First-principles data

| compound | space group | experiment | theory | volume [Å³ per atom] |
|---|---|---|---|---|
| rhombohedral Li₄SrCTe | R3m, No. 160 | - | DFT-LDA | 16.9 |
| monoclinic Ga₆Te₄SeS | Cm, No. 8 | - | r²SCAN+D3(BJ) | 28.5 |
| monoclinic Pb₂SO₅ | C2/m, No. 12 | volume = 15.39 Å³/atom (diffraction) | r²SCAN | 15.4 |
| hexagonal BP | P6₃/mmc, No. 194 | BP (F-43m): volume = 11.77 Å³/atom (diffraction) | DFT-LDA | 15.5 |
| orthorhombic NbRuO₄ | Cmmm, No. 65 | - | r²SCAN | 11.2 |
| monoclinic ordered Sb₂Se₁.₅Te₁.₅ | C2/m, No. 12 | - | PET-OMAD-S+D3(BJ) (machine-learned potential) | 27.2 |
| rhombohedral In₂GaScO₆ | R3, No. 146 | - | MACE-MPA-0 (machine-learned potential) | 12.0 |
| monoclinic Pd₃Pt₂ | C2/m, No. 12 | - | EAM (force field) | 14.7 |
| Ba3B6Ge2O16 | P-1 | volume = 11.74 Å³/atom (293 K, diffraction) | GGA-PBEsol | 11.9 |
| orthorhombic perovskite GaLaO₃ | - | volume = 11.74 Å³/atom (diffraction) | GGA-PBEsol | 11.8 |
| Ga3AlPAs3 | R3m | - | PET-MAD-S 1.6+D3(BJ) (machine-learned potential) | 21.8 |
| orthorhombic ordered Al₀.₇₅In₀.₂₅N | Cmmm, No. 65 | - | GGA-PBE | 9.7 |
| orthorhombic AlCuCoTi | Pmm2, No. 25 | - | GGA-PBEsol | 12.8 |
| cubic NiH | Fm3̄m, No. 225 | - | r²SCAN | 6.2 |
| rhombohedral Sn₂ZnMgO₆ | R3, No. 146 | - | MACE-MPA-0 (machine-learned potential) | 11.8 |
| pyrite-type CdS₂ | - | - | GGA-PBE | 22.1 |
| monoclinic AlCo₈NbTa₂ | C2/m, No. 12 | - | GGA-PBEsol | 11.9 |
| α-SnO | P4/nmm | volume = 17.48 Å³/atom (diffraction) | DFT-LDA | 17.0 |
| trigonal NbSSe | P3̄m1, No. 164 | - | PBE+D3(BJ) | 19.9 |
| tetragonal SnZrPb₂O₆ | P4mm, No. 99 | - | DFT-LDA | 13.7 |
| chalcopyrite MgSiAs₂ | - | - | PBE+D3 | 23.4 |
| rhombohedral Al₄In₄As₃PSb₄ | R3m, No. 160 | - | SevenNet-l3i5+D3(BJ) (machine-learned potential) | 28.5 |
| trigonal Zn₂CdSe₃ | P3m1, No. 156 | - | GGA-PBE | 25.6 |
| orthorhombic ZrHfSnBaO₆ | Fmm2, No. 42 | - | GGA-PBEsol | 14.4 |
| NiCu4 | C2/m | - | DFT-LDA | 10.7 |
| B4P3N | P-43m | - | PET-OMAD-S (machine-learned potential) | 10.0 |
| tetragonal zircon VBiO₄ | I4₁/amd, No. 141 | volume = 14.63 Å³/atom (diffraction) | PET-OMat-S (machine-learned potential) | 14.9 |
| monoclinic AlGa₃InPAs₄ | Cm, No. 8 | - | GGA-PBEsol | 23.2 |
| hexagonal Ni₃Cr | P6̄m2, No. 187 | - | SevenNet-l3i5 (machine-learned potential) | 11.0 |
| tetradymite-type Sb2SeTe2 | R-3m | volume = 30.32 Å³/atom (302 K, diffraction) | PBE+D3(BJ) | 29.7 |
| monoclinic Te₂GeO₆ | P2₁/c, No. 14 | volume = 14.81 Å³/atom (293 K, diffraction) | GGA-PBEsol | 14.7 |
| white tin (Sn) | - | volume = 27.06 Å³/atom (298 K, diffraction) | GGA-PBE | 28.3 |